Computed values

- ordered Cd₀.₂₅Zn₀.₇₅Se₀.₆₂₅S₀.₁₂₅Te₀.₂₅ in Cm, monoclinic: Stillinger-Weber (force field) average volume per atom 25 Å^3/atom
- ZnIrF₆ in R3̄, rhombohedral: r2SCAN+rVV10 computed maximum gap around the Fermi energy 2.086 eV, computed HOMO-LUMO energy gap ΔEHL 0.481 eV
- Y₄NbN₅ (110) surface in I4, tetragonal, film 10.6 angstroms in thickness: HSE06 hybrid DFT (remark: doubtful: it includes the strain energy of another functional's geometry) surface energy γ 1.8 J/m²
- TiMo₅Al₂ in P4̄m2, tetragonal, substitutional Si on the Al site, 1 of 8 replaced: DFT (PBEsol) substitution energy E_sub -0.9 eV
- Nb₃W in P4/mmm, tetragonal: SOGGA computed energy gap 0.0 eV
- ZrCoSi₂ in Immm, orthorhombic: r2SCAN meta-GGA a-axis length 3.859 Å, cell length b 8.101 Å, unit cell dimension c 14.89 Å
- VCo₅ in Cmmm, orthorhombic: r2SCAN meta-GGA (remark: doubtful) computed energy gap 0.0 eV
- Ti₃AlB₄ in Pmmm, orthorhombic, neutral B vacancy (8-fold site), supercell size: 32 atoms: DFT (PBEsol) electronic density of states near the Fermi level (within about 0.4 eV) 0.407 states/eV per atom
- Mo₂VSnS₈ in P3m1, trigonal, neutral Mo vacancy (site 1 of 2), supercell size: 36 atoms: r2SCAN meta-GGA electronic density of states near the Fermi level (within about 0.4 eV) 0.168 states/eV per atom, spin polarization ratio near the Fermi energy -5.00 %, M_tot per cell 3.053 μB, largest single-site spin moment (m_max) 1.072 μB
- LaVO4 in I41/a, (001) surface, 11.9 Å film: HISS computed energy gap 5.4 eV; vs experiment: LaVO4 (P21/c): optical gap 3.4 eV (roughly, from a Tauc plot that assumes an indirect gap, at room temperature, by diffuse reflectance, on a polycrystal)
- YBO₂Se in Cmc2₁, orthorhombic: HSE06 hybrid DFT heat of formation -2.7 eV per atom
- La₂SnGe₂ in P4/mbm, tetragonal: HSE06 hybrid DFT (remark: doubtful: it includes the strain energy of another functional's geometry) heat of formation -0.9 eV per atom
- Mg₂SiO₄ in P3̄m1, trigonal, substitutional Cu on the Si site, 1 of 6 replaced: DFT (PBEsol) M_tot per cell 3 μB, largest single-site spin moment (m_max) 0.981 μB
- RuRhAl₂ in Fm3̄m, cubic, neutral Al-on-Rh antisite defect, supercell size: 32 atoms: DFT (PBEsol) (remark: doubtful) electronic density of states near the Fermi level (within about 0.4 eV) 0.248 states/eV per atom
- Rh₂Co₅ (112̄0) surface in R3̄m, rhombohedral, film 5.1 angstroms in thickness: SevenNet-l3i5 (machine-learned potential) surface energy γ 2.2 J/m²
- Ba₂MgH₆ in Fm3̄m, cubic: rev-vdW-DF2 (remark: doubtful: it includes the strain energy of another functional's geometry) heat of formation -0.5 eV per atom